TaVO5 in Pmc2_1 by LDA+U => volume 11.5 Å³/atom; vs experiment: TaVO5 (Pnma): volume 16.19 Å³/atom (diffraction)